{"formula": "GdS2", "sg": "P2_1/c, #14", "xc": "Boltzmann equation in r²SCAN", "relative coherence contribution to the lattice thermal conductivity at 300 K (BTE, r2SCAN) [%]": 6.00, "mean relative phonon linewidth at 300 K (r2SCAN) [%]": 1.9}
{"formula": "Hf3ZrC2", "sg": "R-3m", "case": "(01-15) surface", "xc": "r2SCAN meta-GGA", "surface energy [J/m2]": 2.07}
{"formula": "Sr2Mg3H10", "sg": "C2/m", "xc": "r²SCAN with independent particles and HSE06's gap, where absorption reaches 1 per μm", "remark": "by direct transitions alone, 0.50 eV above the indirect gap", "absorption onset (α = 1 μm⁻¹) [eV]": 4.37}
{"formula": "In4C3", "sg": "R-3m, #166", "xc": "r2SCAN meta-GGA", "magnetization M [Bohr magnetons per atom]": 0.00}
{"formula": "In3MgSc4", "sg": "I4/mmm, #139", "case": "spin-restricted", "xc": "r2SCAN meta-GGA", "formation energy from the elements [eV/atom]": -0.44}
{"formula": "TaRu", "sg": "P4/mmm", "experiment": "volume 15.37 Å³/atom (diffraction)", "xc": "r2SCAN meta-GGA", "mean atomic volume [Å3/atom]": 15.7}
{"formula": "Pd3Ca2O8", "sg": "C2/m, #12", "xc": "r2SCAN meta-GGA", "mean linear thermal expansion coefficient at 300 K within the full quasi-harmonic approximation (r2SCAN) [ppm/K]": 6.0, "absolute ratio of negative- to positive-Grüneisen mode contributions to thermal expansion at 300 K, calculated with r²SCAN [%]": 5}
{"formula": "Sr3Li4Ge2N6", "sg": "C2/m, #12", "xc": "r²SCANh, of the electrons alone, at long wavelengths", "refractive index anisotropy (Δn)": 0.102, "index of refraction": 2.185}
{"formula": "Zr2P2O12S", "sg": "Pc, #7", "xc": "derived from HSE06, and from the Bethe-Salpeter equation (on r²SCAN's bands, from G0W0's gap), with any spin-orbit correction", "first bright exciton energy with spin-orbit correction [eV]": 6.47}
{"formula": "WCaN3", "sg": "C2/m, #12", "xc": "r2SCAN meta-GGA", "CB to CB+1 separation ΔE at the CBM k-point [eV]": 2.02, "minimum splitting between the top two valence bands near the VBM [eV]": 0.84, "m_h* along the lightest direction [m₀]": 0.47, "highest hole effective mass in any crystal direction [m₀]": 5.00, "energy separation between the VBM and the opposite-spin valence band edge [eV]": 0.00, "energy separation to the next band at the valence band maximum [eV]": 1.02}
{"formula": "Ru3W", "sg": "P6_3/mmc, #194", "xc": "r2SCAN meta-GGA", "formation energy from the elements [eV/atom]": -0.05}
{"formula": "Nb3Ba2KO9", "sg": "P-3m1, #164", "xc": "r2SCAN meta-GGA", "width of the transparency window above the lowest plasmon [eV]": 2.34, "hyperbolic bandwidth [eV]": 0.00, "CIELAB chroma": 48, "L*": 21, "a*": 46, "b*": -15}
{"formula": "In2BaO4 (0001) surface", "sg": "P6_3, #173", "xc": "r2SCAN meta-GGA", "surface energy [J/m2]": 0.83}
{"formula": "Ni20Zn3B6", "sg": "Fm-3m", "xc": "r²SCAN, from the optical spectrum", "plasma frequency of the conduction electrons [eV]": 2.52}
{"formula": "AgZnMn4Se8", "sg": "F-43m", "case": "temperature: 300", "xc": "HSE06 hybrid DFT", "four-phonon scattering rate normalized to the total rate for heat-carrying phonons at 300 K (BTE at the HSE06 level) [%]": 11.6, "phonon mean-free-path at a normalised accumulated thermal conductivity of 0.5 at 300 K (Peierls–Boltzmann equation, HSE06) [nm]": 44.0}
{"formula": "GeSiO4", "sg": "I-4, #82", "xc": "r2SCAN meta-GGA", "max. principal κ_L (300 K, BTE, r2SCAN) [W/(m K)]": 13.17}
{"formula": "Al4CdAs4Se", "sg": "R3m, #160", "xc": "r²SCAN+rVV10", "density ρ [g cm⁻³]": 4.21, "energy relative to competing phases [meV per atom]": 9, "atomisation energy per atom [eV/atom]": 3.75}
{"formula": "Ca2O2F2 (001) surface", "sg": "C2/m, #12", "xc": "r2SCAN meta-GGA", "surface energy [J/m2]": 0.45}
{"formula": "Y4C5", "sg": "Pbam, #55", "xc": "r2SCAN meta-GGA", "intermediate principal plasma energy normalized to the largest": 0.88, "solar absorptance of a flat surface [%]": 60, "visible light transmittance of a film 10 nm thick [%]": 52, "plasmonic quality factor −ε_1/ε_2 at 633 nm": 0.00, "reflectance at 633 nm [%]": 32, "absolute reflectance anisotropy between polarizations at 633 nm [points]": 4}
{"formula": "FeMn5 (111) surface", "sg": "Cmmm, #65", "xc": "r2SCAN meta-GGA", "surface energy [J/m2]": 1.99}
{"formula": "1:2 ordered perovskite Nb2MgBa3O9", "xc": "Boltzmann equation in r²SCAN", "relative coherence contribution to the lattice thermal conductivity at 300 K (BTE, r2SCAN) [%]": 10.00, "r2SCAN Boltzmann-transport lattice thermal conductivity anisotropy (highest/lowest direction) at 300 K": 1.09, "worst-direction phonon thermal conductivity k_ph at 300 K (Boltzmann transport, r2SCAN) [W/(m K)]": 4.87, "average phonon linewidth-to-frequency ratio at 300 K from the Boltzmann transport equation with r2SCAN [%]": 2.10, "r2SCAN direction-averaged lattice thermal conductivity κ_L at 300 K [W/(m K)]": 5.16}
{"formula": "In4Co2Mn", "sg": "P4/mmm, #123", "xc": "r2SCAN meta-GGA", "shear modulus G [GPa]": 52, "elastic modulus (E) [GPa]": 129}
{"formula": "AlSiTe3", "sg": "P-31m, #162", "xc": "r²SCAN+rVV10", "E_exf [meV Å⁻²]": 16.8}
{"formula": "Pd4LaTe2", "sg": "P4_2/mnm, #136", "xc": "r2SCAN meta-GGA", "lowest principal value of ρ_e-ph at 300 K from the r2SCAN functional [μΩ cm]": 45.34}